Simulation summary

cubic Be4Se3S (P-43m, no. 215), biaxially strained by -2% in the (111) plane
functional: PBE
static εr: 8

monoclinic K2SnGeCl6 (Pm, no. 6), biaxially strained by -0.75% in the (100) plane
functional: r²SCAN
electron band mass: 1.66 m_e

PtNiGe2 (Pmc21), +2.4% uniaxial strain along [010]
functional: PET-OMat-S (machine-learned potential)
strain energy per atom: 2.859 meV atom⁻¹
σ_uniaxial (tensile > 0): 2.418 GPa

tetragonal SmPtSi3 (I4mm, no. 107)
functional: PBE
mean atomic volume: 18 Å3/atom

rhombohedral CoCuSi4 (R-3m, no. 166), biaxially strained by +1.5% in the (0001) plane
functional: PET-MAD-S 1.6 (machine-learned potential)
strain energy per atom: 3.788 meV atom⁻¹
avg. in-plane stress (+ = tension): 3.028 GPa

Zn2SSe (R3m)
functional: PET-OMat-S+D3(BJ) (machine-learned potential)
energy relative to the Cm phase: 6.46 meV atom⁻¹

hexagonal lithium bromide (P6_3mc, no. 186), keeping the LiCl lattice
functional: PBEsol
lowest zone-center optical phonon frequency (negative if imaginary): 31.84 cm-1

monoclinic Fe2Pt2PdNi (Cm, no. 8), ε_[100] = +2.4%, uniaxial
functional: PBE
net magnetization: 1.3 μB/atom

monoclinic Cd3S2Se (C2, no. 5)
functional: PBE+D3(BJ)
E_form: -0.6 eV per atom

zinc-blende tantalum monocarbide
functional: PBEsol
compression modulus: 238 GPa
experiment: TaC (Fm-3m): bulk modulus 344 GPa (room-temperature experiment of Brown et al. 1966)

rhombohedral MgZnTe2 (R-3m, no. 166)
functional: LDA
E_form: -0.4 eV per atom

tetragonal lead titanium oxide (P4mm, no. 99), biaxially strained by +1.6% in the (110) plane
functional: PBEsol
remark: doubtful
unit-cell edge length c: 4.326 Å
experiment: unstrained PbTiO3 (tetragonal perovskite type, P4mm): a = 3.896, c = 4.136 Å

orthorhombic RuOS (Pmn2_1, no. 31), biaxially strained by +1.6% in the (001) plane
functional: GW (G₀W₀@PBE)
calculated energy gap: 2.0 eV

monoclinic Si2GeO6 (C2, no. 5), (001)-plane biaxial strain: +2.4%, cell clamped out of plane
functional: PBEsol
strain energy per atom: 3.149 meV atom⁻¹
avg. in-plane stress (+ = tension): 1.821 GPa

hexagonal VNbC2 (P-6m2, no. 187)
functional: PET-OMat-S (machine-learned potential)
lowest zone-center optical phonon frequency (negative if imaginary): 185.7 cm-1

zinc-blende ZnO
functional: PET-OMat-S (machine-learned potential)
mean atomic volume: 12 Å3/atom
experiment: ZnO (P63mc): volume 11.90 Å³/atom (293 K, diffraction)

RbScNiN2 (P-4m2)
functional: r²SCAN
density of electronic states g(E) within roughly 0.2 eV on either side of the Fermi level: 0.122 states/eV per atom

orthorhombic MnFeSiO4 (P2_12_12_1, no. 19)
functional: PBE+U
mean atomic volume: 12 Å3/atom

Bi3Sb (Cm), +0.75% uniaxial strain along [100]
functional: PBE
longest Sb–neighbour distance in the first coordination sphere: 3.034 Å

LiCuVF6 (P321)
functional: r²SCAN
net magnetization: 0.1 μB/atom

orthorhombic Ru3Co4Ni (Amm2, no. 38)
functional: rSCAN
net magnetization: 0.9 μB/atom

WMo2S4TeSe, sheet, +1.5% biaxial strain in its plane
functional: PBEsol
remark: doubtful
E_vac − E_CBM: 3.8 eV

orthorhombic BaPbTi2O6 (Amm2, no. 38), ε_[001] = -0.8%, uniaxial
functional: PBEsol
mean atomic volume: 13 Å3/atom

rhombohedral InGaAl2P4 (R3m, no. 160), biaxially strained by -1% in the (0001) plane
functional: r2SCAN+D4
calculated min. direct gap: 1.829 eV

monoclinic HfPt3SSe7 (Pm, no. 6)
functional: PBE
density of electronic states g(E) within roughly 0.4 eV on either side of the Fermi level: 0.177 states/eV per atom

tetragonal Ba2ZrSnO6 (P4/mmm, no. 123)
functional: PBE
remark: doubtful: it includes the strain energy of another functional's geometry
E_form: -2.7 eV per atom

trigonal Sc5VN6 (P-3m1, no. 164)
functional: AM05
remark: doubtful: it includes the strain energy of another functional's geometry
E_form: -2.0 eV per atom

HfNi2Si2 (I4/mmm)
functional: PET-OMat-S (machine-learned potential)
mean atomic volume: 14 Å3/atom

orthorhombic TaNbP2 (Imm2, no. 44), (100)-plane biaxial strain: +3%, cell clamped out of plane
functional: PBEsol
remark: without LO-TO splitting
maximum zone-center phonon frequency (no LO-TO splitting): 370 cm-1

L1₂-ordered AgPt3
functional: r2SCAN+rVV10
density of electronic states g(E) within roughly 0.2 eV on either side of the Fermi level: 0.846 states/eV per atom

hexagonal Hf4AlGeC2 (P-6m2, no. 187)
functional: LDA
E_form: -0.8 eV per atom

rhombohedral SiGe (R-3m, no. 166), (10-10)-plane biaxial strain: +3%, cell clamped out of plane
functional: LDA
remark: doubtful: the gap is so narrow that the bands may be crossed or inverted
calculated min. direct gap: 0.123 eV